Simulation summary

Calculations on monoclinic Ag4Cu4Ti2SeS7 (Cm, no. 8) (far configuration) with HSE06 yield a theoretical widest gap near the Fermi level of 2.456 eV, a theoretical gap between filled and empty levels of 2.456 eV and an interaction energy of the pair (negative for attraction) of -0.005 eV.
As measured, MgO2 (Pa-3) has an optical gap of 4.41 eV (nanostructure, UV-Vis absorption). With vdW-DF, we obtain for a substitutional Rh impurity at the Mg site in cubic magnesium peroxide (substituted fraction x = 1/8) a theoretical widest gap near the Fermi level of 1.683 eV and a theoretical gap between filled and empty levels of 0.000 eV.
In experiments on undoped AgCd2GaS4 (Pmn21), the band gap is 2.28 eV (single crystal, 297 K, optical absorption edge). Calculations on a substitutional C impurity at the S site (site 1 of 3) in orthorhombic AgCd2GaS4 (Pmn21, no. 31) (substituted fraction x = 1/16) with GW (G0W0@r2SCAN) (remark: doubtful) yield a theoretical widest gap near the Fermi level of 0.896 eV.
With r2SCAN+D3(BJ)-ATM, we obtain for a neutral Ag interstitial in triclinic CsAg3Br6 (P1, no. 1) (supercell size: 30 atoms) a theoretical widest gap near the Fermi level of 2.078 eV.
With HSE06, we obtain for orthorhombic CuAlSSe (I212121, no. 24) a theoretical widest gap near the Fermi level of 2.632 eV and a theoretical gap between filled and empty levels of 2.632 eV.
With PBEsol, we obtain for a neutral Ga-site vacancy (site 3 of 3) in monoclinic InGa2P3 (P2, no. 3) (supercell size: 24 atoms) a theoretical widest gap near the Fermi level of 1.031 eV and a theoretical gap between filled and empty levels of 0.000 eV.
Calculations on a neutral Mg-site vacancy in orthorhombic MgZn2Te3 (Cmc21, no. 36) (supercell size: 24 atoms) with HSE06 (remark: doubtful: the moment doesn't fit the electron count, so bands are partly filled on this k-mesh) yield a theoretical widest gap near the Fermi level of 1.905 eV, a theoretical gap between filled and empty levels of 0.000 eV, a net spin moment of the cell of 1 μB and a largest spin moment on one atom of 0.279 μB.
Calculations on Se substituting for Cl in Cs2NaIrCl6 (P-3m1) (1 in 18) with HISS (remark: doubtful) yield a theoretical widest gap near the Fermi level of 1.966 eV.
With r2SCAN, we obtain for tetragonal Al3NP2 (P-4m2, no. 115) a theoretical widest gap near the Fermi level of 0.763 eV and a theoretical gap between filled and empty levels of 0.763 eV.
Calculations on neutral interstitial B in tetragonal Sr5Cu2O8 (I4/mmm, no. 139) (supercell size: 45 atoms) with r2SCAN (remark: doubtful: the moment doesn't fit the electron count, so bands are partly filled on this k-mesh) yield a theoretical widest gap near the Fermi level of 0.318 eV and a theoretical gap between filled and empty levels of 0.000 eV.
Calculations on Cu substituting for Mn in Cs2MnCl4 (C2/m) (1 in 4) with HSE06 yield a theoretical widest gap near the Fermi level of 3.466 eV, a net spin moment of the cell of 4 μB and a largest spin moment on one atom of 4.508 μB.
In the lab, YInO3 (P63cm) shows a band gap of 3.8 eV (powder, diffuse reflectance edge). Calculations on h-yttrium indium oxide with HSE06 yield a theoretical widest gap near the Fermi level of 3.570 eV and a theoretical gap between filled and empty levels of 3.570 eV.
With HSE06, we obtain for a neutral S vacancy (site 2 of 3) in Sn3PtS7Te (R3m) (24-atom cell) a theoretical widest gap near the Fermi level of 1.255 eV and a theoretical gap between filled and empty levels of 1.255 eV.
Calculations on a substitutional S impurity at the O site in trigonal BaRhSbO6 (P312, no. 149) (5.56% S-doped) with HSE06 yield a theoretical widest gap near the Fermi level of 1.350 eV, a theoretical gap between filled and empty levels of 1.165 eV, a net spin moment of the cell of 6 μB and a largest spin moment on one atom of 1.158 μB.
With HISS, we obtain for a 2D sheet of LaTlI a theoretical widest gap near the Fermi level of 0.717 eV and a theoretical gap between filled and empty levels of 0.717 eV.
In the lab, undoped MoO3 (orthorhombic alpha-MoO3, Pnma) shows a band gap of 3.2 eV. With HSE12, we obtain for a substitutional Cu impurity at the Mo site (site 2 of 2) in beta′-molybdenum trioxide (P21/c, no. 14) (substituted fraction x = 1/8) (remark: doubtful) a theoretical widest gap near the Fermi level of 2.244 eV, a theoretical gap between filled and empty levels of 2.244 eV, a net spin moment of the cell of 3 μB and a largest spin moment on one atom of 1.107 μB.
Calculations on a neutral O interstitial in tetragonal AuAsO4 (I-4, no. 82) (supercell size: 48 atoms) with HSE06 yield a theoretical widest gap near the Fermi level of 3.144 eV and a theoretical gap between filled and empty levels of 3.144 eV.
Calculations on a substitutional P impurity at the Se site (site 2 of 2) in orthorhombic ordered Mg0.5Zn0.5Se (Pmc21, no. 26) (substituted fraction x = 1/16) with HSE06 yield a theoretical widest gap near the Fermi level of 1.689 eV, a theoretical gap between filled and empty levels of 0.997 eV, a net spin moment of the cell of 1 μB and a largest spin moment on one atom of 0.402 μB.
Calculations on monoclinic Ge2TeS2 (Cc, no. 9) with HISS+SOC yield a theoretical widest gap near the Fermi level of 2.429 eV and a theoretical gap between filled and empty levels of 2.429 eV.
Calculations on a substitutional As impurity at the O site (site 3 of 3) in monoclinic InMoO4F (C2/m, no. 12) (substituted fraction x = 1/16) with HSE06 yield a theoretical widest gap near the Fermi level of 2.093 eV, a theoretical gap between filled and empty levels of 2.093 eV, a net spin moment of the cell of 1 μB and a largest spin moment on one atom of 0.435 μB.
Calculations on Sc5In3N8 (Amm2) with r2SCAN0 yield a theoretical widest gap near the Fermi level of 3.225 eV and a theoretical gap between filled and empty levels of 3.225 eV.
With HSE06, we obtain for a substitutional Pd impurity at the Rh site in monoclinic AgRhF4 (P21/c, no. 14) (substituted fraction x = 1/4) a theoretical widest gap near the Fermi level of 1.752 eV, a theoretical gap between filled and empty levels of 1.752 eV, a net spin moment of the cell of 1 μB and a largest spin moment on one atom of 0.682 μB.
With rVV10, we obtain for a neutral Sc-site vacancy (site 1 of 2) in trigonal Sc2H2ClBr3 (P3m1, no. 156) (supercell size: 32 atoms) (remark: doubtful) a theoretical widest gap near the Fermi level of 1.525 eV.
With HSE06, we obtain for In5Al3P3As5 (Pm) a theoretical widest gap near the Fermi level of 1.534 eV and a theoretical gap between filled and empty levels of 1.534 eV.
With HSE06, we obtain for a neutral Ga antisite on the Mo site in tetragonal MoGa3 (P42/mnm, no. 136) (supercell size: 32 atoms) a theoretical widest gap near the Fermi level of 0.288 eV and a theoretical gap between filled and empty levels of 0.000 eV.
Calculations on trigonal InSiTe3 (P-31m, no. 162) with rev-vdW-DF2 yield a theoretical widest gap near the Fermi level of 0.256 eV and a theoretical gap between filled and empty levels of 0.256 eV.
With HSE06, we obtain for a substitutional Hf impurity at the Ag site in orthorhombic silver tricyanomethanide (Ima2, no. 46) (substituted fraction x = 1/4) a theoretical widest gap near the Fermi level of 2.038 eV, a theoretical gap between filled and empty levels of 0.739 eV, a net spin moment of the cell of 1 μB and a largest spin moment on one atom of 0.211 μB.
With HSE06, we obtain for monoclinic Y2Sc3AlN6 (C2, no. 5) a theoretical widest gap near the Fermi level of 1.362 eV and a theoretical gap between filled and empty levels of 1.362 eV.
Experiment gives CuCNS (β, R3m) an optical gap of 3.6 eV (p-type, absorption edge at 345 nm, diffuse reflectance). Calculations on Sb substituting for S in 3R β-CuCNS (R3m) (1 in 8) with HSE06 yield a theoretical widest gap near the Fermi level of 2.414 eV and a theoretical gap between filled and empty levels of 0.000 eV.
Calculations on a neutral Te-site vacancy (site 2 of 7) in rhombohedral CdHg6Te7 (R3m, no. 160) (supercell size: 42 atoms) with LC-ωPBE yield a theoretical widest gap near the Fermi level of 4.388 eV and a theoretical gap between filled and empty levels of 4.388 eV.
Calculations on triclinic In2Ta2CO7 (P1, no. 1) (far configuration) with PBEsol yield a theoretical widest gap near the Fermi level of 0.978 eV and a theoretical gap between filled and empty levels of 0.163 eV.
Calculations on a substitutional Mn impurity at the In site in wolframite indium niobate (substituted fraction x = 1/4) with HISS (remark: doubtful) yield a theoretical widest gap near the Fermi level of 3.258 eV.